First-principles data

Crystal & Space group & Case & Theory & Remark & Average volume per atom [Å³/atom] & expt. \\
\hline
monoclinic BaP$_{3}$ & No. 12 & +2% (100) biaxial strain & PET-OMat-S (machine-learned potential) & - & 26.0 & - \\
cubic PtSi$_{2}$ & No. 225 & - & r2SCAN-L & - & 16.2 & - \\
orthorhombic NbRuIrMo & No. 47 & - & mBEEF & - & 14.8 & - \\
tetragonal In$_{2}$GaP$_{3}$ & No. 119 & external pressure of 1 GPa & r2SCAN & - & 23.5 & - \\
ScPd4AlGa2 & P4/mmm & - & MACE-MPA-0 (machine-learned potential) & doubtful: it relaxed to a cell whose proportions differ from the given one's by over 8% & 15.5 & - \\
Cs4Cu4Te3Se & Cm & - & r2SCAN & - & 41.1 & - \\
monoclinic AlBiO$_{3}$ & No. 12 & - & LDA & - & 11.8 & - \\
tetragonal ordered RbLiS$_{0.5}$Se$_{0.5}$ & No. 99 & - & PBEsol & - & 24.5 & - \\
monoclinic Ta$_{4}$V$_{4}$AlSn$_{3}$ & No. 10 & - & MACE-MPA-0 (machine-learned potential) & - & 17.6 & - \\
tetragonal ordered In$_{0.25}$Ga$_{0.5}$Al$_{0.25}$Sb & No. 111 & - & optB88-vdW & - & 32.0 & - \\
beta-GaN & - & - & rVV10 & - & 12.0 & GaN (P63mc): volume 11.52 Å³/atom (diffraction) \\
In5N2P2Sb & R3m & - & r2SCAN & - & 22.9 & - \\